DFT results

| Crystal | Symmetry | System | Method | Remark | Result | observed |
|---|---|---|---|---|---|---|
| Hf4BC3 | Pm-3m, cubic | uniaxial strain ∥ [111]: +0.8% | PET-MAD-S 1.6 (machine-learned potential) | - | energy relative to the unstrained structure 0.815 meV atom⁻¹; σ_uniaxial (tensile > 0) 2.657 GPa | - |
| ordered Hg0.5Zn0.5Se | Cm, monoclinic | uniaxial strain ∥ [11-20]: +0.75% | DFT-HSE06 | - | calculated direct gap E_g,dir 0.726 eV; energy relative to the unstrained structure -0.028 meV atom⁻¹; σ_uniaxial (tensile > 0) 0.419 GPa | - |
| VMnFeMg | F-43m | - | r2SCAN-L | doubtful | net spin moment 0.93 μ_B/atom | - |
| Cs2TaOBr5 | I4mm, tetragonal | at p = 1.5 GPa | DFT-PBEsol | - | calculated band gap 1.68 eV | - |
| PbS | P63mc, hexagonal | +1% biaxial strain parallel to (0001) | DFT-HSE06 | - | calculated band gap 0.73 eV | unstrained PbS (Fm-3m): band gap 0.42 eV (300 K) |
| Mg3Sn2S2Te3 | R3m, rhombohedral | - | PET-OMat-S (machine-learned potential) | - | mean atomic volume 25.7 Å³/atom | - |
| Hf3Ir2PdGaAl2 | Amm2, orthorhombic | - | PET-MAD-S 1.6 (machine-learned potential) | - | G_VRH 82.73 GPa; Hill-averaged Young's modulus 212.9 GPa; polycrystalline Poisson's ratio ν (Hill average) 0.287; v_L (polycrystal) 4.680 km s⁻¹; shear sound speed (polycrystalline) 2.559 km s⁻¹; θ_D^el 331.7 K | - |
| MgAgInSe2S | P1, triclinic | P1 ordered phase, 56% dissimilar pairs | MACE-MPA-0 (machine-learned potential) | - | G_VRH 13.34 GPa; Hill-averaged Young's modulus 36.32 GPa; ω_max(Γ) of the simulation cell 327.5 cm-1; energy relative to the Cm ordering -12.63 meV atom⁻¹; polycrystalline Poisson's ratio ν (Hill average) 0.362; v_L (polycrystal) 3.717 km s⁻¹ | - |
| BaCo2Ge | P63/mmc, hexagonal | - | DFT-PBEsol | - | average DOS within approximately ±0.2 eV of the Fermi level 1.346 states/eV per atom; near-E_F spin polarization -38.98 %; maximum local spin moment 1.172 μB; magnetocrystalline anisotropy per atom (positive favours an easy axis over an easy plane) -0.181 meV atom⁻¹; magnetocrystalline anisotropy energy per unit volume (positive values favor an easy axis) -1.419 MJ/m³; local orbital moment on the most magnetic species 0.048 μB | - |
| hexagonal La2O2S | - | - | DFT-PBEsol | - | mean atomic volume 19.2 Å³/atom | volume 19.70 Å³/atom (diffraction) |
| TiVRh | P2/c, monoclinic | -1.5% biaxial strain parallel to (001) | r2SCAN+SOC | - | calculated band gap 0.00 eV | - |
| KTlAu2I4 | I222, orthorhombic | - | DFT-r2SCAN | - | mean atomic volume 39.5 Å³/atom | - |
| Cs2LuInI6 | P4/mmm, tetragonal | P4/mmm ordered phase, 67% dissimilar pairs | DFT-r2SCAN | - | ρ 4.413 g/cm^3; mean nearest-neighbour (NN) spacing 3.294 angstrom | - |
| Na2ScTiS4 | P2/m, monoclinic | - | SevenNet-0 (machine-learned potential) | - | lowest q = 0 optical phonon frequency ν_opt (minus sign if imaginary) 78.84 cm-1 | - |
| C2HI5 | Pnma, orthorhombic | at p = 1.5 GPa | r2SCAN+D3(BJ) | - | hole effective mass (harmonic mean over directions) 1.517 m_0 | - |
| Rb2CsNbO4 | I-42m | +4.5% shear strain between [001] and [100] | PET-OMat-S+D3(BJ) (machine-learned potential) | - | energy relative to the unstrained structure 2.059 meV atom⁻¹; τ 0.586 GPa | - |
| Hf3TaN | Pm-3m, cubic | - | PET-OMat-S (machine-learned potential) | - | bulk modulus K 166 GPa | - |
| Sr2AuSbO6 | C2/m, monoclinic | - | DFT-HSE06 | - | formation energy -1.83 eV/atom | - |
| LiLa2FeO6 | R-3, rhombohedral | -3% equibiaxial strain in (11-20), other strain components zero | DFT-r2SCAN | not the ground state | net spin moment 0.30 μ_B/atom | - |
| MgAu2In | Fm-3m, cubic | - | DFT-PBEsol | - | formation energy -0.42 eV/atom | - |
| VRuFe2 | P4/mmm, tetragonal | - | PET-OMat-S (machine-learned potential) | without LO-TO splitting | highest phonon wavenumber at q = 0 (without LO–TO splitting) 280 cm-1 | - |
| LaLuGeN2O2 | P3m1, trigonal | - | DFT-HSE06 | - | calculated direct gap E_g,dir 2.597 eV | - |
| Ag2HgGeS2Se2 | Fmm2, orthorhombic | - | SevenNet-0 (machine-learned potential) | - | lowest q = 0 optical phonon frequency ν_opt (minus sign if imaginary) 20.87 cm-1 | - |
| Hf2Fe3Ni4 | C2/m, monoclinic | - | DFT-PBEsol | - | net spin moment 0.48 μ_B/atom | - |
| MoAs2 | C2/m | +3.6% biaxial strain in the (001) plane | r2SCAN+rVV10 | - | average DOS within approximately ±0.2 eV of the Fermi level 0.452 states/eV per atom | - |
| Au3Mg | I4/mmm | +1% uniaxial strain along [001] | DFT-HSE06 | - | mean atomic volume 17.4 Å³/atom | unstrained Au3Mg (Cmcm): volume 16.92 Å³/atom (diffraction) |
| Rb4KNaBi2 | P-6m2 | - | PET-OMAD-S (machine-learned potential) | - | bulk modulus K 11 GPa | - |
| In4NPAs2 | P-4m2 | - | DFT-PBEsol | - | bulk modulus K 70 GPa | - |
| Hg3ZnSe4 | Amm2 | - | PET-MAD-S 1.6 (machine-learned potential) | - | lowest q = 0 optical phonon frequency ν_opt (minus sign if imaginary) 15.90 cm-1 | - |
| BiTeSe3 | P21/m, monoclinic | at p = 2 GPa | BEEF-vdW | - | average DOS within approximately ±0.2 eV of the Fermi level 0.367 states/eV per atom | - |
| Nb2AuC | P63/mmc, hexagonal | - | MS2 | - | average DOS within approximately ±0.2 eV of the Fermi level 0.534 states/eV per atom | - |
| HgFeRh4Al2 | P4/mmm, tetragonal | - | DFT-PBEsol | - | bulk modulus K 207 GPa | - |